{"formula": "BaF6Mg2", "sg": "P4/mmm", "xc": "r²SCAN+rVV10", "computed band-gap energy [eV]": 8.18}
{"formula": "ThRh2", "sg": "P63/mmc", "experiment": "volume 18.09 Å³/atom (diffraction)", "xc": "r²SCAN", "average volume per atom [Å³/atom]": 18.9}
{"formula": "Li2In3", "sg": "C2/m", "xc": "r²SCAN", "heat of formation [eV per atom]": -0.27}
{"formula": "N7Si5", "sg": "P-3", "xc": "r²SCAN", "volumetric mass density [g/cm^3]": 3.24, "cohesive energy of the solid [eV per atom]": 5.94}
{"formula": "AsBiCaCdSr", "sg": "Cmc2_1", "xc": "HSE06 with spin-orbit coupling", "Rashba parameter at the valence band maximum (HSE06) [eV Å]": 1.29, "overall proportion of CBM spin polarization along one axis from HSE06 [%]": 93, "difference between the minimum direct gap and the fundamental gap (HSE06+SOC) [eV]": 0.01, "overall proportion of VBM spin polarization along one axis from HSE06 [%]": 91, "valley splitting energy at the top of the valence band with the HSE06 hybrid functional [meV]": 0.000}
{"formula": "Cs2F4H2Sn", "sg": "C2/m", "xc": "r²SCAN+rVV10, calibrated", "isomer shift δ(¹¹⁹Sn) [mm/s]": 0.80}
{"formula": "PPt3Sb", "sg": "P4mm", "xc": "r²SCAN", "heat of formation [eV per atom]": -0.40}
{"formula": "CuF2O2P", "sg": "C2/m", "xc": "r²SCAN+rVV10", "heat of formation [eV per atom]": -2.06}
{"formula": "CaHN", "sg": "R3m", "xc": "r²SCAN", "average volume per atom [Å³/atom]": 11.2}
{"formula": "LiSc3O4", "sg": "Pm-3m", "case": "element: Li", "xc": "r²SCAN", "binding energy of the most easily removed Li atom [eV]": 0.88, "potential vs. Li metal for removing the least tightly bound Li atom [V]": 0.88, "negative of the relaxation volume of the lowest-energy Li vacancy [Å^3]": 2.4, "net magnetic moment of the cell with one Li atom removed relative to the pristine cell [Bohr magnetons]": 0.00}
{"formula": "Cs2HgCdCl6", "sg": "Fm-3m", "xc": "r²SCAN+rVV10", "heat of formation [eV per atom]": -1.68}
{"formula": "Cl2S2Se2", "sg": "C2/c", "xc": "r²SCAN+D4", "volumetric mass density [g/cm^3]": 2.75, "energy above the lowest-energy combination of other phases [meV atom⁻¹]": 101}
{"formula": "berndtite (S2Sn)", "sg": "P-3m1", "case": "temperature: 600, carriers: electrons, doping: 20", "experiment": "S2Sn (berndtite, P-3m1): band gap 2.1 eV", "xc": "r²SCAN's bands with HSE06's correction to the gap (with spin-orbit coupling)", "computed fundamental gap including spin–orbit effects [eV]": 2.31}
{"formula": "ordered InOI0.5Br0.5", "sg": "Pmm2", "xc": "r²SCAN+rVV10", "computed band-gap energy [eV]": 1.44}
{"formula": "orthorhombic O5TiY2", "case": "start: r²SCAN", "xc": "G₀W₀@r²SCAN", "G0W0-corrected r2SCAN minimum direct band gap [eV]": 5.97, "energy difference between the lowest direct and fundamental quasiparticle gaps (G₀W₀, r²SCAN starting point) [eV]": 0.18}
{"formula": "LuNbO4", "sg": "I4_1/amd", "xc": "HSE", "computed band-gap energy [eV]": 5.64}